Calculated properties

3R-niobium disulphide; DFT-r2SCAN; average volume per atom: 21 Å3/atom
Cu₆SnWSe₈ in F4̄3m; DFT-r2SCAN; average volume per atom: 23 Å3/atom
Bi2Br3Cl3 in R32; r2SCAN+rVV10; average volume per atom: 31 Å3/atom
Na4CuAuAs2 in C2/m; r2SCAN+rVV10; average volume per atom: 21 Å3/atom
BaIr₂P₂ in I4/mmm; DFT-r2SCAN; average volume per atom: 20 Å3/atom [lab value: volume = 19.58 Å³/atom (diffraction)]
SnSb₂Te₃I₂ in R3̄m; r2SCAN+rVV10; average volume per atom: 36 Å3/atom
AgPbSeF in P4/nmm; r2SCAN+rVV10; average volume per atom: 20 Å3/atom
Nb2N in P63/mmc; DFT-r2SCAN; average volume per atom: 14 Å3/atom